Computed values

| Formula | Space group | System | observed | Theory | Remark | Result |
|---|---|---|---|---|---|---|
| L10 IrMn | P4/mmm | +1.5% uniaxial strain along [001] | - | PBEsol+DMFT | - | largest lasting moment of a d shell in the paramagnet 3.045 μB; largest instantaneous moment of a d shell 3.347 μB |
| Ga2AlN2P | P3m1 | +2% biaxial strain in the (11-20) plane, other dimensions held | - | DFT (LDA) | - | density of states within about 0.2 eV of the Fermi level 0.080 states/eV per atom |
| PdNiSn4 | P4/mmm | - | - | HSEsol | - | volume 20.7 Å³ per atom |
| CdSiS3 | R-3 | - | - | LDA (VWN) | - | computed smallest direct gap 1.472 eV |
| In2GaAlO6 | P-6m2 | at 5 GPa | - | DFT (r2SCAN) | - | lowest optical phonon at the zone centre (negative if imaginary) 92.62 cm⁻¹; mean lattice thermal conductivity at 300 K 29.24 W/(m K); lattice thermal conductivity across the c axis at 300 K 30.96 W/(m K); lattice thermal conductivity along the c axis at 300 K 25.79 W/(m K); mean lattice thermal conductivity at 300 K with a single isotope of each element 29.36 W/(m K) |
| RbAuO2 | C2/m | - | - | DFT (r2SCAN) | - | mean electron mass 0.95 electron masses |
| CdBi4Sb4Se | R3m | - | - | DFT (PBEsol) | doubtful: it relaxed to a cell whose proportions differ from the given one's by over 8%; without LO-TO splitting | top optical phonon 181 cm⁻¹ |
| HfTaB4 | Pmmm | - | - | mBEEF | - | density of states within about 0.2 eV of the Fermi level 0.220 states/eV per atom |
| AgBS2 | C2/c | -3% biaxial strain in the (001) plane | - | rVV10 | - | lowest optical phonon at the zone centre (negative if imaginary) 46.88 cm⁻¹ |
| La2Pt2Al | Immm | - | - | DFT (r2SCAN) | - | volume 23.1 Å³ per atom |
| cubic perovskite BaMoO3 | Pm-3m | +3.6% biaxial strain in the (001) plane, other dimensions held | - | PET-MAD-S 1.6 (machine-learned potential) | without LO-TO splitting | top optical phonon 473 cm⁻¹ |
| Hg3MgSeTe3 | Pmm2 | - | - | SOGGA | - | shear modulus (Hill average) 12.58 GPa; Young's modulus (Hill average) 34.41 GPa; Poisson's ratio (Hill average) 0.368; longitudinal speed of sound in a polycrystal 2.940 km/s; transverse speed of sound in a polycrystal 1.345 km/s; elastic Debye temperature 141.4 K |
| MgTiAg4 | Cmmm | - | - | DFT (PBEsol) | - | density of states within about 0.2 eV of the Fermi level 0.480 states/eV per atom |
| ZrTi4VN6 | P3m1 | - | - | optB88-vdW | doubtful: it includes the strain energy of another functional's geometry | energy of formation -1.79 eV per atom |
| In3GaSe3S | Cm | - | - | r2SCAN+D3(BJ) | - | volume 27.5 Å³ per atom |
| two-layer pseudowollastonite (calcium metasilicate) | C2/c | - | static permittivity = 6.82 (α, ceramic, microwave frequency) | DFT (r2SCAN) | - | static permittivity 9.1 |
| Cu6InAl | P-6m2 | - | - | HISS | - | computed band gap 0.00 eV |
| CaHe2SnF6 | Fm-3m | - | - | PET-MAD-S 1.6 (machine-learned potential) | - | longitudinal speed of sound in a polycrystal 5.236 km/s; transverse speed of sound in a polycrystal 2.661 km/s; elastic Debye temperature 358.0 K |
| BiSbAlS4Br | Cm | -2.4% biaxial strain in the (001) plane | - | rVV10 | - | computed band gap 1.51 eV |
| CuAl3N2S2 | P-4m2 | - | - | MACE-MPA-0 (machine-learned potential) | - | lowest optical phonon at the zone centre (negative if imaginary) 74.80 cm⁻¹ |
| CuSiSO2 | Pmc21 | at 4 GPa | - | rVV10 | - | volume 13.5 Å³ per atom |
| vanadium pentasulfide | P21/m | - | - | rVV10 | - | volume 20.8 Å³ per atom |
| GaAl3PSb3 | R3m | - | - | DFT (LDA) | - | volume 26.2 Å³ per atom |
| Mn2FeSn | P4/mmm | - | Mn2FeSn (alloy, P63/mmc): saturation moment per atom = 1.045 μB (5 K, neutron powder diffraction) | DFT (PBEsol) | - | net moment 1.52 μB per atom |
| Y3Ru2Au | P4/mmm | +1.5% uniaxial strain along [100] | - | PET-OMAD-S (machine-learned potential) | - | volume 20.2 Å³ per atom |
| lead(II) oxide | P213 | - | PbO (P4/nmm): smallest direct gap = 2.84 eV (300 K, optical absorption) | hybrid DFT (HSE06) | - | computed smallest direct gap 3.201 eV |
| In4S4TeSe | Imm2 | - | - | DFT (PBEsol) | without LO-TO splitting | top optical phonon 337 cm⁻¹ |
| Nb3CN2 | Cm | - | - | PBEsol+DMFT | - | largest lasting moment of a d shell in the paramagnet 0.073 μB; largest instantaneous moment of a d shell 1.625 μB; mass enhancement of the quasiparticles 1.083 |
| FrRb2Ag3P2 | R-3m | - | - | rev-vdW-DF2 | - | volume 29.2 Å³ per atom |
| Ba2HgO2Br2 | C2/m | - | - | DFT (LDA) | doubtful: it includes the strain energy of another functional's geometry | energy of formation -2.26 eV per atom |
| Ir4GeSi | P4/mmm | - | - | hybrid DFT (HSE06) | - | lowest optical phonon at the zone centre (negative if imaginary) 92.03 cm⁻¹ |
| CdHgZn2Se4 | P3m1 | - | - | DFT (r2SCAN) | - | mean electron mass 0.07 electron masses |